DFT results

Crystal, Space group, Case, experiment, Method, Remark, Result
NiSi2, Fm-3m, "Pd substituting for Ni, 1 in 8", -, PBE, -, "a 5.495 Å; doped-site bond distance d_avg, averaged over the 8 nearest neighbours 2.463 Å; relative change in volume per atom 2.857 %"
AlB2-type HfB2, P6/mmm, "neutral H interstitial, 24-atom cell, Hf-rich", -, MS2, doubtful: it includes the strain energy of another functional's geometry, formation energy 1.77 eV
(100)-oriented tetragonal MoO2 surface, -, slab thickness = 11.7 Å, -, AM05, -, magnetic moment per atom 0.55 μB per atom
(110)-oriented CNTiV surface, P4/mmm, slab thickness = 4.1 Å, -, r²SCAN, -, surface energy 1.55 J/m^2
AgS3Ta, Cmcm, -, "a = 3.376, b = 14.061, c = 7.749 Å (diffraction, on the paper's own axes); AgS3Ta (phase not stated): density 6.82 g/cm³ (orthorhombic, layered)", r²SCAN, -, a 3.387 Å; lattice parameter b 14.14 Å; c-axis length 7.781 Å; density 6.864 g cm⁻³; mean nearest-neighbour (NN) spacing 2.493 Å; separation of the closest pair of atoms 2.436 Å
(110)-oriented GeMoSi surface, I4mm, slab thickness = 4.6 Å, -, r²SCAN, -, density of states within about 0.2 eV of the Fermi energy 0.632 states/eV per atom
VCr2Ta3C6, P3, -, -, PET-OMat-S (machine-learned potential), -, arithmetic mean of the Voigt and Reuss shear moduli 104.8 GPa; VRH-averaged elastic modulus E 280.1 GPa; max. Γ phonon freq. (computed cell) 777.8 cm-1; ΔH_mix relative to VTaC2 (P-6) and CrTaC2 (P-6) -15.62 meV/atom; ν_VRH 0.337; polycrystalline longitudinal elastic wave velocity v_l 6.553 km/s
BaO12PbSn4Sr2, P4/mmm, -, -, MACE-MPA-0 (machine-learned potential), -, volume per atom 14.1 Å³ per atom
(010)-oriented orthorhombic CaCl2 surface, Pnnm, slab thickness = 9.7 Å, -, PBE, -, ionization potential 7.84 eV
(001)-oriented orthorhombic NiSi surface, Pnma, slab thickness = 8.3 Å, -, PBEsol, -, density of states within about 0.2 eV of the Fermi energy 0.433 states/eV per atom
C2VW, Pmm2, "Cr atom occupying a vanadium lattice site, 12.5% Cr doping", -, PBEsol, -, density of states within about 0.4 eV of the Fermi energy 0.566 states/eV per atom
Ge2Ni2Pd3SiV, Pm, -, -, PBEsol, -, magnetic moment per atom 0.15 μB per atom
(11-20)-oriented C2NbSi surface, R3m, slab thickness = 8.0 Å, -, PBE, -, theoretical band-gap energy 0.00 eV
As2Fe2Rb, I4/mmm, -, -, MACE-MPA-0 (machine-learned potential), -, volume per atom 20.7 Å³ per atom
(110)-oriented tetragonal Si2W surface, I4/mmm, slab thickness = 4.5 Å, -, LDA, -, density of states within about 0.2 eV of the Fermi energy 0.707 states/eV per atom
(110)-oriented zinc-blende Si0.5Ge0.5 surface, -, "11.9 Å slab, dangling bonds saturated with H", -, HSE06, -, E_vac − E_CBM 3.20 eV
Mg3Hg3Se5S, Cm, -, -, PET-OMat-S (machine-learned potential), -, arithmetic mean of the Voigt and Reuss shear moduli 15.05 GPa; VRH-averaged elastic modulus E 40.53 GPa; max. Γ phonon freq. (computed cell) 302.4 cm-1; ΔH_mix relative to MgHgS2 (R3m) and MgHgSe2 (R3m) 8.240 meV/atom
C5Ta4Zr, R-3m, "neutral vacant C site (site 2 of 3), cell size N_atoms = 40", -, r2SCAN+SOC, -, density of states within about 0.4 eV of the Fermi energy 0.305 states/eV per atom
Cu, Fm-3m, "(110) surface, 3.9 Å film", "work function 4.48 eV (single crystal, (110) face, photoelectric yield)", PBE+D3, -, work function Φ 4.41 eV
(100)-oriented Al6VY surface, I4mm, slab thickness = 6.0 Å, -, LDA, doubtful: it includes the strain energy of another functional's geometry, surface energy 1.59 J/m^2
ordered PbTe0.5S0.5, P4/mmm, -, -, WC, -, volume per atom 29.9 Å³ per atom
CGe3Si4, P-43m, -, -, PBE, -, polycrystalline longitudinal elastic wave velocity v_l 6.806 km/s; transverse sound velocity v_t of the polycrystalline aggregate 4.112 km/s; elastic-constant Debye temperature T_D 512.2 K
L12 Ag3In, -, "neutral interstitial O, cell size N_atoms = 32", -, PBE, -, density of states within about 0.4 eV of the Fermi energy 0.292 states/eV per atom
HgMg3S2Se2, P3m1, "(11-20) surface, 10.4 Å film", -, r2SCAN+D3(BJ), -, ionization potential 6.09 eV
Ca2N, R-3m, -, -, LDA, -, density of states within about 0.2 eV of the Fermi energy 0.305 states/eV per atom; mean Fermi velocity ⟨v_F⟩ 4.525 10⁵ m/s
(10-10)-oriented C3TaZr2 surface, P-3m1, slab thickness = 5.6 Å, -, PBEsol, -, surface energy 3.60 J/m^2
GdScO3, Pnma, "(100) surface, 11.5 Å film", -, PBE, -, mean nearest-neighbour (NN) spacing 2.102 Å; slab thickness between the outermost nuclei 10.31 Å; separation of the closest pair of atoms 1.986 Å
Ge3Pd2Pt4, Amm2, -, -, PBE, doubtful: it includes the strain energy of another functional's geometry, heat of formation -0.38 eV atom⁻¹
(010)-oriented AgAl3 surface, P2/c, slab thickness = 11.5 Å, -, LDA, -, density of states within about 0.2 eV of the Fermi energy 0.381 states/eV per atom
AlGa2N3, R3, "Si atom occupying a Ga lattice site (site 2 of 2), 1 of 16 replaced", -, PBE+D3(BJ), doubtful: it includes the strain energy of another functional's geometry, energy of substitution 0.44 eV
CTa, -, "(001)-oriented film, ~11 Å thick, outermost Ta replaced by Ti", -, PBE, -, density of states within about 0.2 eV of the Fermi energy 0.401 states/eV per atom
O3PbSr, Imma, -, O3PbSr (Pnma): volume 14.54 Å³/atom (diffraction), PBEsol, -, volume per atom 14.8 Å³ per atom